First-principles data

DFT (PBEsol) predicts that the neutral Se self-interstitial (Se_i) in ordered Sb2Se0.5Te2.5 (#2) (30-atom cell, from the pure elements) (remark: doubtful) has an E_f of 1.35 eV.

r2SCAN meta-GGA gives a (001)-oriented surface of B1 hafnium carbide (9.3 Å film) a calculated band gap of 0.00 eV.

DFT (PBE) predicts that the (0001) surface of HfSn2 (P6222) (12.6 Å film) (remark: doubtful: it includes the strain energy of another functional's geometry) has a surface energy σ of 1.14 J/m^2.

optB88-vdW predicts that Pt3Hg (Pm-3m) has an average volume per atom of 17.0 Å³ per atom.

PBE+D3(BJ) predicts that a nanosheet of MoZrS4 (#51) (1 layer) has a cleavage energy of 0.50 J/m^2.

DFT-LDA predicts that a (11-20)-oriented surface of ordered AlP0.8As0.2 (#160) (3.9 Å film) has a conduction band minimum below the vacuum level of 4.12 eV.

DFT (PBE) gives a (010)-oriented surface of GaCa4LiAs4 (#8) (4.2 Å film) a calculated minimum vertical band gap of 1.069 eV.

r2SCAN meta-GGA gives a sheet of Hf2Zr2SeS3Te4 an ionization potential of 5.08 eV.

DFT (PBE) predicts that Fe substituting for Al (FeAl) (site 3 of 6) in Al3N2P (#156) (1 in 18) has an a-axis lattice constant of 3.332 Å, a cell length c of 16.83 Å, a mean distance between the dopant and its 3 nearest neighbours of 2.115 Å and a ΔV_atom/V_atom of -0.184 %.

HSE06@PBE gives SnCs2BrClI4 (#107) a calculated band gap of 1.02 eV.

DFT (PBEsol) predicts that a (10-10)-oriented surface of ordered Mg0.5Zn0.5O (#166) (5.2 Å film) has a conduction band minimum below the vacuum level of 3.39 eV.

DFT (PBE) gives Ga5P3NAs (#8) an E_f of -0.31 eV/atom.

DFT (PBEsol) predicts that Cu substituting for Cd (CuCd) in cadmium telluride (1 in 16) has a ΔE_sub of 1.12 eV.

r2SCAN+D3(BJ)-ATM predicts that Se substituting for Cl (SeCl) in monoclinic KO3Cl (#11) (1 in 8) has a total spin magnetic moment of the cell of 1 μ_B and a largest local magnetic moment (spin contribution) of 0.198 μ_B.

PET-OMAD-S (machine-learned potential) predicts that In substituting for Pb (InPb) in PbTaS2 (#194) (1 in 8) has a ΔE_sub of 0.01 eV.

HSE06@PBE predicts that a nanosheet of ordered GaTe0.5S0.5 (remark: doubtful) has an ionization potential of 5.91 eV.

PW91 predicts that ordered TiSi0.5Ge0.5 (#12) (remark: doubtful: it includes the strain energy of another functional's geometry) has an E_f of -0.47 eV/atom.

DFT (PBEsol) predicts that the (11-20) surface of Li2CdZnP2 (R3m) (8.4 Å film) (remark: doubtful: it includes the strain energy of another functional's geometry) has a surface energy σ of 0.62 J/m^2.

DFT (PBEsol) gives InScO3 (#161) an average volume per atom of 12.1 Å³ per atom.

DFT-LDA gives a slab model of the (001) surface of Ag2Sc (about 14 Å thick) an electronic density of states near the Fermi level (within about 0.2 eV) of 0.725 states/eV per atom.

MACE-MPA-0 (machine-learned potential) gives CoRuSi4 (#12) an E_f of -0.42 eV/atom.

HSE06@PBE predicts that the (10-10) surface of wurtzite GaP (P63mc) (13.3 Å film) has a calculated band gap of 2.03 eV. Measurements on GaP (P63mc) find a band gap of 2.19 eV (nanostructure, film, 10 K, photoluminescence excitation).

r2SCAN meta-GGA gives a (11-20)-oriented surface of potassium bismuth sulfide (#166) (8.2 Å film) a surface energy σ of 0.32 J/m^2.

r2SCAN meta-GGA predicts that BaAg2SnSe4 (I222) has an a-axis lattice constant of 7.140 Å, a lattice constant b of 7.583 Å and a cell length c of 8.455 Å. Measurements on it find a = 7.116, b = 7.499, c = 8.337 Å (on the paper's own axes).